CaMg14W in P-6m2; PBEsol; V/N: 22.2 Å^3/atom
Cr₃Ge in Pm3̄m, no. 221; PBEsol; V/N: 11.8 Å^3/atom
Ru₂FeNi in C2/m, no. 12, +2.4% biaxial strain in the (001) plane; MACE-MPA-0 (machine-learned potential); V/N: 13.2 Å^3/atom
Co₂Ni₃Si₁₀ in I4/mmm, no. 139, -0.75% biaxial strain in the (001) plane; PBE; V/N: 12.9 Å^3/atom
ferroelectric LiNbO₃, at 6 GPa; r2SCAN; V/N: 10.3 Å^3/atom [experiment: LiNbO3 (R3c) at ambient pressure: volume 10.63 Å³/atom (293 K, diffraction)]
PdNi₂ in Immm, no. 71, -0.75% uniaxial strain along [001]; MEAM (force field); V/N: 12.4 Å^3/atom
defect chalcopyrite ZnIn₂Te₄; PBEsol; V/N: 32.8 Å^3/atom
MoRe₂O₉ in P4/mmm, no. 123; PBEsol; V/N: 13.4 Å^3/atom
Ga₅AlN₆ in P31m, no. 157, -0.75% biaxial strain in the (0001) plane; PBE; V/N: 11.4 Å^3/atom
Au₂S in Pn3̄m, no. 224; PBEsol; V/N: 23.9 Å^3/atom [experiment: volume 21.09 Å³/atom (diffraction)]
MoNbS₄ in Cmmm, no. 65; r2SCAN; V/N: 19.4 Å^3/atom
wurtzite CdTe in P6₃mc, no. 186; MACE-MPA-0 (machine-learned potential); V/N: 36.9 Å^3/atom [experiment: CdTe (F-43m): volume 34.01 Å³/atom (diffraction)]
cubic antiperovskite K₃OCl; LDA; V/N: 25.1 Å^3/atom
Fe3Co2 in Fmmm, +1.5% biaxial strain in the (001) plane; PBEsol; V/N: 11.1 Å^3/atom
LiLaPbP2 in Pmmm, -1.5% biaxial strain in the (001) plane; PET-OMat-S (machine-learned potential); V/N: 21.8 Å^3/atom
Pb2TiSnO6 in P4mm, +1% uniaxial strain along [110]; rVV10; V/N: 14.4 Å^3/atom
BaSnN₃ in Pm3̄m, no. 221; SCAN; V/N: 15.4 Å^3/atom
In₆P₃As₂Sb in P3m1, no. 156; PW91; V/N: 29.5 Å^3/atom
IrSbS in Pca2₁, no. 29; PET-OMat-S+D3(BJ) (machine-learned potential); V/N: 18.3 Å^3/atom [experiment: volume 18.23 Å³/atom (diffraction)]
AuAgZn2 in Fm-3m; PBE; V/N: 16.1 Å^3/atom [experiment: volume 15.60 Å³/atom (diffraction)]
A15 Nb3Al in Pm-3n, -1% biaxial strain in the (001) plane; PBEsol; V/N: 16.8 Å^3/atom
GeSi₂ in Cm, no. 8, +0.8% uniaxial strain along [010]; Tersoff (force field); V/N: 23.1 Å^3/atom
Ti₄PdNi₃Si₄ in Pm, no. 6; PBEsol; V/N: 13.2 Å^3/atom
TiSi₃O₈ in P4̄m2, no. 115, +1% uniaxial strain along [001]; r2SCAN; V/N: 18.6 Å^3/atom
K₄HgAs₂ in R3̄m, no. 166; PET-MAD-S 1.6+D3(BJ) (machine-learned potential); V/N: 37.0 Å^3/atom [experiment: volume 37.93 Å³/atom (diffraction)]
Cr₂NiP in I4̄, no. 82; PBE; V/N: 11.3 Å^3/atom
RuCoSi₄ in R3̄m, no. 166, at 4.5 GPa; MACE-MPA-0 (machine-learned potential); V/N: 13.7 Å^3/atom
Cu in Fm3̄m, no. 225; TPSS; V/N: 11.5 Å^3/atom [experiment: volume 11.81 Å³/atom (diffraction)]
In₂GaAs₃ in P3m1, no. 156; r2SCAN; V/N: 26.6 Å^3/atom
NiAs-type CrTe in P63/mmc; PBE; V/N: 23.3 Å^3/atom [experiment: volume 21.31 Å³/atom (diffraction)]
TlLuS₂ in R3̄m, no. 166; PBEsol; V/N: 24.0 Å^3/atom
B2 PdAl in Pm-3m; PBEsol; V/N: 14.1 Å^3/atom